Computed values

When fluorite-type Al₂Cu (Fm-3m) is calculated with LDA, the D(E) averaged from about 0.2 eV below to about 0.2 eV above E_F is 0.282 states/eV per atom and the Fermi velocity averaged over the Fermi surface is 11.44 10⁵ m/s.

We ran r2SCAN on the (11-20) surface plane of InGaN₂ (R3m) (10.2 Å thick layer) and found that its calculated direct gap E_g,dir is 0.904 eV. When In0.5Ga0.5N (alloy, wurtzite, P63mc) is measured, the band gap is 1.75 eV (film, 295 K, optical absorption).

When the (110) surface of LiAg2Ge (Fm-3m) (11.4 Å film) is calculated with rSCAN (remark: doubtful: it includes the strain energy of another functional's geometry), the E_surf is 0.75 J/m².

We ran PET-OMAD-S (machine-learned potential) on TaMo (Pm-3m) and found that its V/N is 16.3 Å3/atom.

When a neutral O vacancy defect (Vac_O) in cubic lanthanum oxide (40-atom simulation cell) is calculated with PBEsol, the calculated width of the largest electronic gap close to E_F is 2.776 eV and the calculated energy gap between occupied and unoccupied states is 0.400 eV. When La2O3 (C-form, Ia-3) is measured, the optical gap is 5.6 eV (film, onset of strong absorption, UV absorption edge).

When a neutral O vacancy defect (Vac_O) in antiperovskite Ca₃SnO (Pm-3m) (35-atom simulation cell) is calculated with PBEsol, the average outward displacement of the defect's nearest neighbors is 0.066 Å and the max. displacement of host atoms is 0.066 Å.

We ran RPBE+D3 on the (10-10) surface plane of SrIn₂ (P6₃/mmc) (8.7 Å thick layer) (remark: doubtful: it includes the strain energy of another functional's geometry) and found that its E_surf is 1.00 J/m².

When the (010) surface plane of Al₆As₄SbP (Cm) (12.3 Å thick layer) is calculated with HSE06@PBE, the E_vac − E_CBM is 4.04 eV.